At the rigid-ion Morse (force field) level, Mg<sub>3</sub>ZnO<sub>4</sub> (Cmmm) shows a shear modulus (Hill average) of 103.6 GPa, a Young's modulus (Hill average) of 259.1 GPa and an energy relative to the C2/m structure of 0.26 meV/atom.
According to DFT (PBE), SiGe (Pmma) has a shear modulus (Hill average) of 54.67 GPa and a Young's modulus (Hill average) of 131.9 GPa.
At the MACE-MPA-0 (machine-learned potential) level, Na<sub>2</sub>TaAsO<sub>6</sub> (R-3) shows a shear modulus (Hill average) of 55.31 GPa, a Young's modulus (Hill average) of 147.7 GPa, a Poisson's ratio (Hill average) of 0.336, a longitudinal speed of sound in a polycrystal of 6.118 km/s, a transverse speed of sound in a polycrystal of 3.044 km/s and an elastic Debye temperature of 456.3 K.
At the DFT (PBEsol) level, w-BN (P63mc) shows a shear modulus (Hill average) of 389.5 GPa, a Young's modulus (Hill average) of 875.0 GPa, an elastic constant C11 of 951.1 GPa, an elastic constant C12 of 139.9 GPa and an elastic constant C13 of 62.18 GPa. Measurements on BN (hexagonal, P63/mmc) find a Young's modulus of 33.9 GPa (ceramic, 296 K, hot-pressed, anisotropic, perpendicular direction). Measurements on BN (zincblende, F-43m) find a shear modulus of 410 GPa (ceramic, resonance ultrasound spectroscopy with micromechanics correction).
At the PET-OMat-S (machine-learned potential) level, TiWGe<sub>2</sub> (Pmm2) shows a shear modulus (Hill average) of 59.66 GPa, a Young's modulus (Hill average) of 158.6 GPa, a Poisson's ratio (Hill average) of 0.329, a longitudinal speed of sound in a polycrystal of 4.881 km/s, a transverse speed of sound in a polycrystal of 2.462 km/s and an elastic Debye temperature of 326.8 K.
According to PET-OMAD-S (machine-learned potential), YMo<sub>4</sub>N<sub>5</sub> (P4/mmm) has a shear modulus (Hill average) of 25.59 GPa, a Young's modulus (Hill average) of 71.94 GPa, an elastic constant C11 of 132.2 GPa, an elastic constant C12 of 121.3 GPa, an elastic constant C13 of 106.6 GPa and an elastic constant C33 of 232.1 GPa.
At the MACE-MPA-0 (machine-learned potential) level, LaFePtGe<sub>2</sub> (I-4m2) shows a shear modulus (Hill average) of 46.60 GPa, a Young's modulus (Hill average) of 118.5 GPa, an elastic constant C11 of 155.3 GPa, an elastic constant C12 of 31.61 GPa, an elastic constant C13 of 69.43 GPa and an elastic constant C33 of 129.6 GPa.
According to PET-OMat-S (machine-learned potential), BaLi2Se2 (I4/mmm) has a shear modulus (Hill average) of 20.86 GPa, a Young's modulus (Hill average) of 52.73 GPa, an elastic constant C11 of 81.99 GPa, an elastic constant C12 of 10.72 GPa, an elastic constant C13 of 21.62 GPa and an elastic constant C33 of 63.58 GPa.
At the PET-OMat-S (machine-learned potential) level, Mn<sub>2</sub>CoNi (Pmmm) shows a shear modulus (Hill average) of 116.5 GPa and a Young's modulus (Hill average) of 285.5 GPa.
According to SevenNet-0+D3(BJ) (machine-learned potential), SnGeHf<sub>2</sub>O<sub>8</sub> (Cmm2) has a shear modulus (Hill average) of 94.20 GPa, a Young's modulus (Hill average) of 244.1 GPa, a Poisson's ratio (Hill average) of 0.296, a longitudinal speed of sound in a polycrystal of 6.389 km/s, a transverse speed of sound in a polycrystal of 3.441 km/s and an elastic Debye temperature of 502.9 K.
According to PET-OMAD-S+D3(BJ) (machine-learned potential), CaMg7Sn4 (P-43m) has a shear modulus (Hill average) of 22.99 GPa, a Young's modulus (Hill average) of 58.91 GPa, an elastic constant C11 of 72.68 GPa, an elastic constant C12 of 30.89 GPa and an elastic constant C44 of 24.51 GPa.
According to PET-OMat-S (machine-learned potential), CeYCo<sub>4</sub>Si<sub>4</sub> (C2/m) has a shear modulus (Hill average) of 88.73 GPa and a Young's modulus (Hill average) of 219.5 GPa.
According to DFT-LDA, Sn<sub>2</sub>SSe (R-3m) has a shear modulus (Hill average) of 34.23 GPa, a Young's modulus (Hill average) of 86.61 GPa, an elastic constant C11 of 105.5 GPa, an elastic constant C12 of 31.29 GPa, an elastic constant C13 of 48.15 GPa and an elastic constant C33 of 87.13 GPa.
According to PET-OMAD-S (machine-learned potential), Al<sub>6</sub>Sb<sub>5</sub>As (Pm) has a shear modulus (Hill average) of 29.42 GPa and a Young's modulus (Hill average) of 74.57 GPa.
According to PET-OMat-S (machine-learned potential), RhIrAl2 (P4/mmm) has a shear modulus (Hill average) of 96.80 GPa, a Young's modulus (Hill average) of 251.5 GPa, an elastic constant C11 of 349.0 GPa, an elastic constant C12 of 114.8 GPa, an elastic constant C13 of 159.8 GPa and an elastic constant C33 of 310.2 GPa.
According to PET-MAD-S 1.6 (machine-learned potential), W3GeSi5 (Cm) has a shear modulus (Hill average) of 167.6 GPa, a Young's modulus (Hill average) of 391.7 GPa, a Poisson's ratio (Hill average) of 0.168, a longitudinal speed of sound in a polycrystal of 6.370 km/s, a transverse speed of sound in a polycrystal of 4.022 km/s and an elastic Debye temperature of 551.8 K.